Simulation summary

r2SCAN+D3(BJ) run on In4GaAlP6 (Cm), strained +3.38% in shear between [001] and [010] finished: elastic strain energy = 2.212 meV per atom, τ = 0.892 GPa
GGA-PBEsol run on ordered WGe0.5Si1.5 (Aem2) finished: DOS within ~0.4 eV of E_F = 0.149 states/eV per atom
PET-OMat-S (machine-learned potential) run on CoO2, free-standing 2D crystal, uniaxial ΔL/L_0 = +1.6% along the in-plane direction orthogonal to a shortest lattice vector finished: elastic strain energy = 2.372 meV per atom, σ_2D (uniaxial, tensile positive) = 1.980 N/m
DFT-LDA run on Fe3NiP4 (Pm) finished: computed E_gap = 0.00 eV
PET-OMat-S (machine-learned potential) run on Ta3Ga (Pm-3n) finished: polycrystalline shear modulus in the Voigt-Reuss-Hill approximation = 44.79 GPa, Young's modulus (Voigt–Reuss–Hill average) = 123.8 GPa, single-crystal elastic constant C11 = 242.2 GPa, single-crystal elastic constant C12 = 141.7 GPa, single-crystal elastic constant C44 = 41.48 GPa, Hill-averaged Poisson ratio = 0.382
r2SCAN meta-GGA run on Ti3MoN2 (Imm2), -3% (100) biaxial strain finished: a = 4.305 Å, b = 4.051 Å, unit cell dimension c = 8.338 Å, D_calc = 6.112 g/cm^3, mean nearest-neighbor separation = 2.021 Å, minimum first-shell distance around Ti = 1.975 Å
PBE+U run on KMnSb (P4/nmm) finished: net magnetization = 0.00 μB per atom
vdW-DF run on AuBr, free-standing 2D crystal finished: electron affinity (EA) = 5.86 eV
GGA-PBEsol run on Sc2GaYN4 (Imm2) finished: mean atomic volume = 11.8 A^3/atom
r2SCAN meta-GGA run on Sc2InAl3Mg3O12 (Cm), +0.5% biaxial strain in the (001) plane finished: a = 5.667 Å, b = 9.816 Å, unit cell dimension c = 8.489 Å, D_calc = 3.971 g/cm^3, mean nearest-neighbor separation = 1.931 Å, minimum first-shell distance around O = 1.840 Å
DFT-LDA run on CsCl-type MgPd (remark: without LO-TO splitting) finished: maximum zone-center phonon frequency (no LO-TO splitting) = 255 1/cm
GGA-PBEsol run on ordered Sn0.5Ge0.25Si0.25O2 (I-4) finished: electron band mass = 0.21 m0
GGA-PBEsol run on alpha-NiS (P63/mmc) finished: a = 3.406 Å, unit cell dimension c = 5.075 Å, D_calc = 5.912 g/cm^3, mean nearest-neighbor separation = 2.340 Å, minimum first-shell distance around S = 2.340 Å, maximum first-shell S–neighbour separation r_max = 2.340 Å [lab value: a = 3.439, c = 5.348 Å (NiAs type), density 5.5 g/cm³ (NiAs type)]
PBEsol+D3 run on Ba3AsPO8 (R3m), under uniaxial strain of +4.5% in the [0001] direction, other dimensions fixed finished: harmonic mean of the directional hole effective masses = 2.768 m0
GGA-PBE run on WMoTe4, sheet, -2.4% biaxial strain in its plane finished: elastic strain energy = 15.05 meV per atom, average in-plane stress (tensile positive) = -2.718 N/m
r2SCAN meta-GGA run on cubic BaZrO3 (Pm-3m), starting from the Amm2 structure (remark: doubtful: it includes the strain energy of another functional's geometry) finished: ΔE (vs. Pm-3m phase) = -0.22 meV per atom
PBE+D3(BJ) run on HfSn3Se8 (P-4m2) finished: a = 4.476 Å, unit cell dimension c = 15.55 Å, D_calc = 6.218 g/cm^3, mean nearest-neighbor separation = 2.638 Å, minimum first-shell distance around Se = 2.570 Å, maximum first-shell Se–neighbour separation r_max = 2.675 Å
GGA-PBE run on PtNiSi2 (Cc) finished: DOS within ~0.4 eV of E_F = 0.275 states/eV per atom, energy difference ΔE with respect to the Pmc21 ordered configuration = 3.150 meV per atom
GGA-PBE run on AgY2Ge2 (P4/mbm) finished: DOS within ~0.2 eV of E_F = 0.512 states/eV per atom
GFN1-xTB (tight binding) run on BiTe (Fm-3m), +1.5% biaxial strain in the (110) plane, other dimensions held (remark: without LO-TO splitting) finished: maximum zone-center phonon frequency (no LO-TO splitting) = 152 1/cm [lab value: BiTe (P-3m1): highest zone-centre phonon 128 cm⁻¹ (film, Raman at room temperature)]
DFT-LDA run on WMoSe4 (P-6m2) finished: harmonic mean of the directional hole effective masses = 0.890 m0
rigid-ion Morse (force field) run on ordered Ba0.5Ca0.5ZrO3 (Imm2) finished: mean atomic volume = 14.0 A^3/atom
GGA-PBEsol run on GaTe, free-standing 2D crystal, uniaxial ε = -0.75% along the shortest lattice translation finished: mean nearest-neighbor separation = 2.548 Å, height difference Δz between the highest and lowest atoms = 5.000 Å, minimum first-shell distance around Ga = 2.436 Å, maximum first-shell Ga–neighbour separation r_max = 2.664 Å, resulting in-plane strain in the transverse direction = 0.171 %
MACE-MPA-0 (machine-learned potential) run on NiAl2B6 (R-3m) finished: single-crystal elastic constant C44 = 13.09 GPa, Hill-averaged Poisson ratio = 0.392